| Crystal | Space group | System | Theory | Result | experimental value |
|---|---|---|---|---|---|
| Ag2Sb | P4/nmm | - | DFT-PBEsol | density 9.244 g/cm³; mean distance to the nearest neighbour 2.806 Å; lattice constant a 4.247 Å; lattice constant c 6.722 Å; mean distance from the Ag site to its first shell of neighbours 2.928 Å | - |
| CdGe2Cl6 | P-3m1 | - | rev-vdW-DF2 | density 3.420 g/cm³; mean distance to the nearest neighbour 2.680 Å; lattice constant a 3.876 Å; lattice constant c 17.55 Å; mean distance from the Cl site to its 3 nearest neighbours 2.681 Å | - |
| PbSb2O6-type SrSb2O6 | P-31m | - | DFT-PBE | density 5.231 g/cm³; mean distance to the nearest neighbour 2.084 Å; lattice constant a 5.353 Å; lattice constant c 5.464 Å; mean distance from the Sr site to its 6 nearest neighbours 2.580 Å | a = 5.272, c = 5.366 Å (294 K, diffraction) |
| Ag6SbBi | P-6m2 | - | DFT-PBE | density 9.037 g/cm³; mean distance to the nearest neighbour 2.830 Å; lattice constant a 4.904 Å; lattice constant c 8.628 Å; mean distance from the Ag site to its first shell of neighbours 3.103 Å | - |
| Co2FeMg | Fm-3m | - | DFT-PBE | density 6.705 g/cm³; mean distance to the nearest neighbour 2.516 Å; lattice constant a 5.811 Å; mean distance from the Mg site to its 8 nearest neighbours 2.516 Å | - |
| Y3Au3Sb4 | I-43d | (001) biaxial strain, ε = +2.4% | DFT (r2SCAN) | density 8.928 g/cm³; mean distance to the nearest neighbour 2.868 Å; shortest distance from Sb to its first shell of neighbours 2.785 Å; longest distance from Sb to its first shell of neighbours 2.827 Å; strain normal to the (001) plane -1.855 % | unstrained Y3Au3Sb4 (I-43d): density = 9.35 g/cm³ (directly measured density) |
| Na2TaNO6 | R32 | - | DFT-PBEsol | density 3.881 g/cm³; mean distance to the nearest neighbour 1.679 Å; lattice constant a 5.601 Å; lattice constant c 15.92 Å; mean distance from the Ta site to its 3 nearest neighbours 1.806 Å | - |
| Pb2Ru2O5 | P4/mmm | - | DFT-PBEsol | density 9.616 g/cm³; mean distance to the nearest neighbour 2.113 Å; lattice constant a 5.453 Å; lattice constant c 4.046 Å; mean distance from the Ru site to its first shell of neighbours 1.947 Å | - |